First-principles data

| crystal | space group | measured | theory | result |
|---|---|---|---|---|
| orthorhombic UWCN | Pnma | - | the learned potential PET-OMATPES | energy above the crystal of the most stable alternative structure found, with both relaxed and evaluated by a machine-learned potential 84 meV/atom |
| rhombohedral HfVF6 | R-3 | HfVF6 (Fm-3m): volume 16.25 Å³/atom (diffraction) | r²SCAN+U | average volume per atom 16 A^3/atom |
| orthorhombic aluminum fluoride | Cmmm | AlF3 (R-3c): formation enthalpy -1504 kJ/mol (298 K) | r²SCAN | heat of formation -3.8 eV/atom |
| triclinic Cr3O8 | P-1 | - | r²SCAN+U | ρ 3.13 g cm⁻³ |